Simulation summary

formula & space group & system & experiment & method & volume per atom [Å³/atom] \\
\hline
SnSi$_{8}$C & R3m & at 9 GPa & - & GFN1-xTB (tight binding) & 18.8 \\
MgZrAu & P4/nmm & - & - & HISS & 20.3 \\
NiBa$_{3}$N$_{2}$O & P4/mmm & - & - & PBEsol & 20.6 \\
AgCeCu2 & P63/mmc & - & - & MACE-MPA-0 (machine-learned potential) & 19.4 \\
LiBi4Ta3O14 & C2/c & - & - & MACE-MPA-0 (machine-learned potential) & 14.0 \\
CaH$_{2}$ (calcium hydride) & Fm$\bar{3}$m & +1% biaxial strain in the (001) plane & unstrained CaH2 (Pnma): volume 12.23 Å³/atom (293 K, diffraction) & r2SCAN & 13.5 \\
MoP (molybdenum phosphide) & P6$_{3}$/mmc & +1% biaxial strain in the (0001) plane & unstrained MoP (P-6m2): volume 14.35 Å³/atom (diffraction) & LDA & 14.1 \\
AlAsO$_{4}$ (aluminum arsenate) & C222$_{1}$ & - & AlAsO4 (P3121): volume 13.63 Å³/atom (293 K, diffraction) & r2SCAN & 15.2 \\
PdV$_{4}$ & Fmmm & at 12 GPa & - & AM05 & 12.6 \\
PtTaSi & Pnma & +0.75% biaxial strain in the (001) plane & - & MACE-MPA-0 (machine-learned potential) & 15.2 \\
Pt$_{5}$ScAs & P4/mmm & - & - & r2SCAN & 16.3 \\
CdZn2SSe2 & Imm2 & - & - & PBEsol & 23.1 \\
MnGeSe4 & C2/m & spins ferromagnetic & - & rVV10 & 22.0 \\
Ga$_{2}$Hf$_{2}$C & R$\bar{3}$m & - & - & PET-MAD-S 1.6 (machine-learned potential) & 17.2 \\
AgCaAsS$_{4}$ & I$\bar{4}$ & I-4 order with 100% unlike pairs & - & r2SCAN & 27.6 \\
SrSn3Ti4O12 & Amm2 & - & - & r2SCAN & 13.3 \\